First-principles data

Within MS-B86bl, Ru5Rh3 in Im-3m is found to have a net magnetic moment μ of 0.7 μB/atom.
AlB2-type CrB₂ (ε = +1% along [0001], all other strain components zero) was studied in LDA, where its net magnetic moment μ equals 0.0 μB/atom.
manganese iron lead fluoride (Mn₃FePb₂F₁₂) in C2, monoclinic was studied in HSE06, where its net magnetic moment μ equals 1.1 μB/atom.
CoCuSn in I4mm (at 8 GPa) was studied in PBEsol+SOC, where its net magnetic moment μ equals 0.2 μB/atom.
Within HSE06, VFeAs2 in Pmc21 (spins up-up-down-down) is found to have a net magnetic moment μ of 0.0 μB/atom.
VCo2Pb in Fm-3m was studied in PBEsol+SOC, where its net magnetic moment μ equals 0.7 μB/atom.
Within RS-DDH, cesium potassium manganese selenide (CsK₂MnSe₄) in I-42m, tetragonal is found to have a net magnetic moment μ of 0.2 μB/atom.
Within r²SCAN, vanadium tin oxide (VSnO₄) in Pmc2₁, orthorhombic is found to have a net magnetic moment μ of 0.2 μB/atom.
Within r²SCAN, intermetallic Pt₂PdFe₉ in P4/mmm, tetragonal is found to have a net magnetic moment μ of 2.3 μB/atom.
Within WC, iron arsenide (Fe₃As) in P6₃/mmc, hexagonal (parallel spin configuration) is found to have a net magnetic moment μ of 1.6 μB/atom.
Within PBEsol+U, lithium manganese tin sulfide (Li₂MnSnS₄) in Pc, monoclinic is found to have a net magnetic moment μ of 0.6 μB/atom.
Within LDA, PuRu3C in Pm-3m is found to have a net magnetic moment μ of 0.8 μB/atom.
intermetallic Ni₂Pd₈Ga in C2/m, monoclinic ((110)-layered antiferromagnetic order) was studied in OFR2, where its net magnetic moment μ equals 0.0 μB/atom.
Within HSE06, TiVSTe₃ in P3m1, trigonal is found to have a net magnetic moment μ of 0.3 μB/atom.
intermetallic Mn₂RuGa in P4/mmm, tetragonal was studied in MS2 (remark: not the ground state), where its net magnetic moment μ equals 1.2 μB/atom. In experiments on Mn2RuGa (C1b, F-43m), the saturation moment per atom is 0.1 μB (cubic film).
Within HSE12s, chromium palladium telluride (Cr₂PdTe₆) in P-31m, trigonal is found to have a net magnetic moment μ of 0.6 μB/atom.
intermetallic Co₂Pt₄AuCu in P4mm, tetragonal was studied in HSE06, where its net magnetic moment μ equals 0.7 μB/atom.
HgCrF6 in R-3 was studied in HSE06, where its net magnetic moment μ equals 0.2 μB/atom.
manganese nickel arsenide (Mn₆NiAs₂) in P-62m, hexagonal was studied in LDA (remark: doubtful), where its net magnetic moment μ equals 0.3 μB/atom.
Within r²SCAN, high-temperature tetragonal La₂NiO₄ (uniaxial [001] strain of +3%) (remark: not the ground state) is found to have a net magnetic moment μ of 0.3 μB/atom.
Within r²SCAN+rVV10, intermetallic Ag₃CoCu₆Al₂ in Cm, monoclinic (at the lattice parameters of Ru₃CoCu₆Al₂) is found to have a net magnetic moment μ of 0.2 μB/atom.
Within r²SCAN, Mn₃GeSn₂ in P6/mmm, hexagonal ((0001)-layered antiferromagnetic order) is found to have a net magnetic moment μ of 0.0 μB/atom.
Within HSE06, intermetallic MnNiAl₂ in P4/mmm, tetragonal is found to have a net magnetic moment μ of 0.9 μB/atom. Measurements on Ni0.5Mn0.5Al (alloy, Pm-3m) find a saturation moment per atom of 0.385 μB (4 K, vibrating sample magnetometry).
intermetallic MnCuZn₆ in P4/mmm, tetragonal ((001) in-plane biaxial strain of +2%) was studied in PBEsol, where its net magnetic moment μ equals 0.4 μB/atom.
Within HSE06, CoFe7 in Fm-3m is found to have a net magnetic moment μ of 2.9 μB/atom.
Within HSEsol, silver iron tin sulfide (Ag₂FeSnS₄) in Fmm2, orthorhombic ((001) biaxial strain, ε_∥ = +2%, ε_⊥ = 0) is found to have a net magnetic moment μ of 0.0 μB/atom.
intermetallic Mn₃Pt₄Ni in Cmmm, orthorhombic was studied in r²SCAN, where its net magnetic moment μ equals 0.0 μB/atom.
Within PBEsol, ZrAl3-type MnPd₃ ((001) in-plane biaxial strain of -4.5%) is found to have a net magnetic moment μ of 1.1 μB/atom.
Within HSE06, Sc2FeCo3 in R-3m (-1.6% biaxial strain in the (0001) plane) is found to have a net magnetic moment μ of 0.9 μB/atom.
Within r²SCAN+rVV10, LaNiO6Br in P312 (on the lattice of LaNiO6I) is found to have a net magnetic moment μ of 0.2 μB/atom.
Within HSE06, molybdenum manganese gallium selenide (Mo₄MnGaSe₈) in F-43m, cubic ((111) in-plane biaxial strain of -2%) is found to have a net magnetic moment μ of 0.3 μB/atom.
rhenium cobalt germanide (ReCoGe) in P-62m, hexagonal was studied in PBEsol, where its net magnetic moment μ equals 0.1 μB/atom.